## zinc-blende SnGe
GGA-PBE results
volume: 30 Å³/atom

## hexagonal LiScTa (space group P6₃/mmc)
r²SCAN results
volume: 19 Å³/atom

## Li2Co3TaO8 (space group R-3m), +1% uniaxial strain along [0001]
GGA-PBEsol results
volume: 10 Å³/atom

## cubic SrNbO₃
revPBE results
volume: 14 Å³/atom
expt.: SrNbO3 (Pnma): volume = 13.07 Å³/atom (diffraction)